First-principles data

crystal & symmetry & case & functional & remark & result & measured \\
\hline
SbNbO$_{4}$ & P$\bar{4}$m2, tetragonal & - & PBEsol & - & calculated electronic band gap 0.00 eV & SbNbO4 (Pna21): band gap = 3.1 eV (powder, diffuse reflectance) \\
Cs$_{4}$BaNi$_{3}$F$_{12}$ & R$\bar{3}$m, rhombohedral & - & r2SCAN & - & maximum site-projected spin moment 1.760 Bohr magnetons & - \\
In$_{3}$P$_{2}$As & P3m1, trigonal & - & PBEsol & - & elastic constant C$_{44}$ 26.46 GPa; VRH Poisson's ratio 0.292; estimated Vickers hardness (empirical correlation) 4.585 GPa; speed of sound (longitudinal, polycrystalline) 4.518 km s⁻¹; v$_{t}$ (polycrystal) 2.449 km s⁻¹; Θ$_{D}$ (elastic) 273.5 K & - \\
TaNbC$_{2}$ & P$\bar{6}$, hexagonal & - & SevenNet-0 (machine-learned potential) & - & mean atomic volume 12.3 Å³/atom & - \\
InAlNSb & P3m1, trigonal & uniaxially strained by +2% along [0001], zero transverse strain & r²SCAN+SOC & - & near-Fermi-level density of states (DOS, window half-width ≈ 0.2 eV) 0.184 states/eV per atom; energy difference ΔE with respect to the unstrained lattice 4.294 meV/atom; uniaxial stress σ (positive in tension) 2.956 GPa & - \\
Zn2SeTe & P3m1 & - & LDA & - & elastic constant C$_{13}$ 35.05 GPa; elastic constant C$_{33}$ 121.0 GPa; elastic constant C$_{44}$ 22.58 GPa & - \\
InGa$_{7}$S$_{8}$ & P3m1, trigonal & - & SevenNet-0+D3(BJ) (machine-learned potential) & - & K$_{0}$ 33 GPa & - \\
In$_{3}$Cu$_{5}$O$_{4}$ & Pm, monoclinic & - & PBE & - & formation enthalpy -0.43 eV atom⁻¹ & - \\
Ge$_{5}$HfN$_{8}$ & Pm, monoclinic & - & PET-OMat-S (machine-learned potential) & without LO-TO splitting & top zone-centre optical mode 911 cm-1 & - \\
In$_{4}$Te$_{2}$SeS & P3m1, trigonal & - & SevenNet-l3i5+D3(BJ) (machine-learned potential) & - & K$_{0}$ 28 GPa & - \\
InAl$_{3}$O$_{6}$ & R$\bar{3}$, rhombohedral & - & MACE-MPA-0 (machine-learned potential) & - & mean atomic volume 9.8 Å³/atom & - \\
Mg$_{2}$Cd$_{2}$HgSe$_{5}$ & R3m, rhombohedral & at the lattice parameters of Mg$_{2}$Cd$_{2}$HgS$_{5}$ & PBEsol & - & reciprocal of the direction-averaged inverse hole effective mass 0.210 m₀ & - \\